Simulation summary

MoPAs (Cmc2_1, orthorhombic) / PBE / average volume per atom: 16 Å³/atom
NbN (I41md) / PET-OMAD-S (machine-learned potential) / average volume per atom: 11 Å³/atom; vs observed: NbN (Fm-3m): volume = 10.50 Å³/atom (diffraction)
MoSi2-type FeAl2 (I4/mmm) / PET-OMAD-S+D3(BJ) (machine-learned potential) / average volume per atom: 12 Å³/atom
CsTl3Sn2Cl12 (P-4m2) / r2SCAN / average volume per atom: 29 Å³/atom
LiAg2 (P-3m1) / PET-OMAD-S (machine-learned potential) / average volume per atom: 16 Å³/atom
Al3Ga5Te2Se2S4 (P1) / PBEsol (remark: doubtful) / average volume per atom: 26 Å³/atom
Mg3ZnSn2O8 (R-3m, rhombohedral) / MACE-MPA-0 (machine-learned potential) / average volume per atom: 12 Å³/atom
CrGeTe2 (Pnnm, orthorhombic) / PBE / average volume per atom: 25 Å³/atom